Q: What does optB88-vdW give for Ga2BiCl (P-6m2)?
A: The theoretical E_g is 0.00 eV.

Q: What does r2SCAN give for monoclinic Mo2TaW2 (C2/m)?
A: The average volume per atom is 16.2 A^3/atom.

Q: What does PBEsol give for cubic Fe3Mn (Pm-3m) (remark: doubtful)?
A: The average volume per atom is 10.0 A^3/atom.

Q: What does HSE06 give for a freestanding sheet of CuO (remark: doubtful: this k-mesh is coarse for a metal)?
A: The WF is 5.40 eV.

Q: What does r²SCAN+D3(BJ) give for tetragonal AlCuO2 (I4mm) (under 8 GPa pressure)?
A: The average volume per atom is 11.1 A^3/atom.
When AlCuO2 (R-3m) at ambient pressure is measured, the volume is 10.04 Å³/atom (diffraction).

Task: estimate the r2SCAN result for monoclinic Al3Cu3Ni2 (C2/m).
Answer: average Ni-site bond length (14 nearest neighbors) 2.701 angstrom

Q: What does LDA give for a freestanding sheet of ordered GeSe0.5Te0.5 (in-plane uniaxial ε = -2%, ⊥ shortest lattice translation)?
A: The electron affinity is 3.86 eV.

Q: What does r2SCAN give for monoclinic BaO6Sn3Sr2 (C2) (biaxial ε_∥ = -2.4%, (001) plane)?
A: The theoretical direct gap E_g,dir is 0.410 eV.

Q: What does PBEsol give for a freestanding sheet of Cl6NiRu (in-plane ε_xx = ε_yy = +0.5%)?
A: The electron affinity is 5.88 eV.

Q: What does AM05 give for rock-salt InN (Fm-3m)?
A: The bulk modulus is 167 GPa.
Experiment gives it a bulk modulus of 163 GPa (rock-salt, high-pressure phase, zero-pressure value, energy-dispersive XRD).

Task: estimate the r2SCAN result for orthorhombic CSi5 (Imm2) (remark: doubtful: it includes the strain energy of another functional's geometry).
Answer: ΔH_f 0.12 eV per atom

Task: estimate the LDA result for TiAl (P4/nmm).
Answer: average DOS within approximately ±0.2 eV of the Fermi level 0.951 states/eV per atom

Q: What does r2SCAN give for trigonal C3Ge3Nb2Pb4 (P3m1)?
A: The theoretical density is 7.864 g/cm^3, the average nearest-neighbour interatomic distance is 2.453 angstrom, the lattice parameter along the a axis is 3.467 angstrom, the c-axis length is 25.73 angstrom and the average distance from the Nb site to its first coordination shell is 2.019 angstrom.

Task: estimate the PBEsol result for Sr2GaTaO6 (I4/m).
Answer: static dielectric constant κ 27.1
When Sr2GaTaO6 (complex perovskite) is measured, the static permittivity is 27 (at microwave frequency).

Q: What does PBE give for tetragonal Nd2NiO4 (I4/mmm) (under 3 GPa pressure) (remark: not the ground state)?
A: The largest atomic spin magnetic moment is 2.965 Bohr magnetons.
When Nd2NiO4 (P42/ncm) is measured, the ordered moment is 3.2 μB (for Nd, at 1.5 K, by neutron diffraction, on a polycrystal).

Q: What does revPBE give for wurtzite GaAs (P63mc)?
A: The lowest q = 0 optical phonon frequency ν_opt (minus sign if imaginary) is 61.42 cm⁻¹.

Q: What does PET-MAD-S 1.6 (machine-learned potential) give for trigonal AlInLaN3 (P3m1)?
A: The lowest q = 0 optical phonon frequency ν_opt (minus sign if imaginary) is 79.87 cm⁻¹.

Task: estimate the SevenNet-l3i5 (machine-learned potential) result for tetragonal AgCo4Cu3 (I4/mmm).
Answer: G_Hill 56.72 GPa, polycrystalline Young's modulus (Hill) 153.9 GPa, elastic modulus C11 207.0 GPa, elastic modulus C12 177.5 GPa, elastic modulus C13 149.9 GPa and elastic modulus C33 244.8 GPa

Task: estimate the PBE result for rhombohedral Ni2Sb2SrZr (R3m).
Answer: theoretical density 6.630 g/cm^3, average nearest-neighbour interatomic distance 2.632 angstrom, lattice parameter along the a axis 4.394 angstrom and average distance from the Zr site to its first coordination shell 2.398 angstrom

Q: What does PBE give for monoclinic ordered Sn0.75Ge0.25O2 (P2) (uniaxially strained by -1% along [010])?
A: The average volume per atom is 11.9 A^3/atom.

Q: What does HSE06 give for Ga3P2As (P3m1)?
A: The theoretical E_g is 2.08 eV.

Q: What does PBEsol give for Ni6MgAlC2 (P4/mmm)?
A: The average DOS within approximately ±0.2 eV of the Fermi level is 0.553 states/eV per atom.

Task: estimate the HSE06 result for LaTiTaNbO8 (P2).
Answer: largest atomic spin magnetic moment 0.896 Bohr magnetons

Q: What does SevenNet-0 (machine-learned potential) give for orthorhombic HfNbO6Pb2 (Pmm2)?
A: The lowest q = 0 optical phonon frequency ν_opt (minus sign if imaginary) is -38.10 cm⁻¹.

Q: What does PBE give for α-quartz O2Si (P3221) (biaxial ε_∥ = +1.6%, (0001) plane)?
A: The lowest q = 0 optical phonon frequency ν_opt (minus sign if imaginary) is 101.8 cm⁻¹ and the average high-frequency dielectric constant is 2.383.
Experimentally, unstrained O2Si (α-quartz, P3121) has an electronic permittivity of 2.4.

Q: What does PBEsol give for orthorhombic CoCu2Se4Sn (Fmm2) (uniaxially strained by +3% along [001])?
A: The longest Sn–neighbour distance in the first coordination sphere is 2.636 angstrom and the average transverse strain is -1.161 %.

Q: What does MACE-MPA-0 (machine-learned potential) give for trigonal ordered Hf1.5Ti1.5C2 (P3m1)?
A: The ΔH_f is -0.72 eV per atom.

Q: What does PBEsol give for trigonal C6NbTa2Ti3 (P3m1) (biaxial ε_∥ = +2.4%, (0001) plane)?
A: The lattice parameter along the a axis is 3.171 angstrom, the c-axis length is 14.89 angstrom, the theoretical density is 8.585 g/cm^3, the average nearest-neighbour interatomic distance is 2.204 angstrom, the distance from niobium to the closest atom in its first coordination shell is 2.222 angstrom and the longest Nb–neighbour distance in the first coordination sphere is 2.228 angstrom.

Q: What does HSE06 give for anatase O2Ti (optimized from the anatase prototype)?
A: The theoretical E_g is 3.64 eV.
Measurements on O2Ti (I41/amd) find a band gap of 3.25 eV (anatase).

Task: estimate the PET-MAD-S 1.6+D3(BJ) (machine-learned potential) result for trigonal ordered GaTe0.25Se0.5S0.25 (P3m1).
Answer: G_Hill 21.08 GPa, polycrystalline Young's modulus (Hill) 52.64 GPa, elastic modulus C11 94.19 GPa, elastic modulus C12 24.97 GPa, elastic modulus C13 11.84 GPa and elastic modulus C33 48.89 GPa

Q: What does HSE06@PBE give for sphalerite (SZn) (biaxial ε_∥ = +0.75%, (110) plane)?
A: The theoretical E_g is 3.30 eV.
When unstrained SZn (β, F-43m) is measured, the band gap is 3.6 eV (0 K).

Task: estimate the PBE result for tetragonal O4Sn3Zn (P4mm) (under 3 GPa pressure).
Answer: theoretical direct gap E_g,dir 1.234 eV